DFT results

At the r2SCAN meta-GGA level, GeIn2O6Zn (space group P-6m2) (lattice parameters set to ZnIn2SnO6 values) shows an avg. NN distance rNN of 1.998 angstrom and a mean distance d_avg of the 5 nearest atoms from the Ge site of 1.933 angstrom.
According to DFT (PBEsol), Al2N7Sc3Y2 (space group R3m) (+1% (0001) biaxial strain) has a volume per atom of 11.4 A^3/atom.
According to DFT (PBE), CaO4Zn3 (space group Amm2) has a minimum optical phonon frequency ω_min at the Γ point (imaginary modes negative) of 54.39 cm^-1.
According to DFT (PBE), C2NbZr (space group R-3m) has a volume per atom of 12.0 A^3/atom.
At the PBE+D3 level, Al2Ge3N8Zn3 (space group Cmm2) (remark: doubtful) shows a N(E) within ~0.4 eV of EF of 0.025 states/eV per atom.
At the DFT (PBEsol) level, LuSc5Ta2O14 (space group C2) (+1.2% biaxial strain in the (001) plane) shows an a of 10.13 angstrom, a unit cell dimension b of 7.224 angstrom, a lattice parameter c of 7.093 angstrom, a ρ_calc of 6.307 g/cm^3, an avg. NN distance rNN of 2.024 angstrom and a shortest O–X distance (X in the first shell) of 1.901 angstrom.
At the DFT (PBE) level, S7SeTi4 (space group R3m) (lattice parameters set to Ge4S7Se values) shows a B0 of 39 GPa.
According to PBEsol0, rubidium nickel trichloride (RbNiCl3) (space group P63/mmc) has a calculated band gap of 4.68 eV.
According to DFT (PBEsol), FePt3 (space group P4/mmm) (under 3 GPa) has a N(E) within ~0.4 eV of EF of 0.892 states/eV per atom and a maximum atom-resolved spin moment of 3.289 μ_B. Experiment gives FePt3 (Pm-3m) at ambient pressure an ordered moment of 3.3 μB (for Fe, neutron diffraction).
At the DFT (PBE) level, Hf2ZrTiO8 (space group P-42m) (+1.6% uniaxial strain along [100], other dimensions held) shows a calculated Eg^dir of 3.347 eV.
At the DFT (PBE) level, YFO (YFeO3) (space group Pm-3m) shows a N(E) within ~0.2 eV of EF of 0.486 states/eV per atom, a spin polarization ratio near the Fermi energy of -66.57 %, a maximum atom-resolved spin moment of 2.244 μ_B, an isotropic shear modulus μ (Hill approximation) of 70.68 GPa, a Hill-averaged Young's modulus of 187.7 GPa and a single-crystal elastic constant C11 of 295.0 GPa.
According to HSE06@PBE, a two-dimensional crystal of germanium(II) sulfide (GeS) has a calculated band gap of 1.84 eV.
According to PET-OMat-S (machine-learned potential), ClPPd2Sb2 (space group P21) has a B0 of 75 GPa.
According to DFT (PBE), Cr3P (space group I-42m) (-1% (110) biaxial strain) has an a of 9.034 angstrom, a lattice parameter c of 4.440 angstrom, a ρ_calc of 6.856 g/cm^3, an avg. NN distance rNN of 2.287 angstrom, a shortest Cr–X distance (X in the first shell) of 2.244 angstrom and a longest Cr bond length in the first coordination shell of 2.954 angstrom. Experimentally, unstrained Cr3P (tetragonal, I-4) has a density of 6.2 g/cm³.
At the PET-OMAD-S (machine-learned potential) level, a two-dimensional crystal of SeTeZr shows an in-plane ⟨Y2D⟩ of 46.52 N/m.
According to PBE+D3(BJ), w-indium(III) nitride (under 1.5 GPa) has a minimum optical phonon frequency ω_min at the Γ point (imaginary modes negative) of 81.36 cm^-1.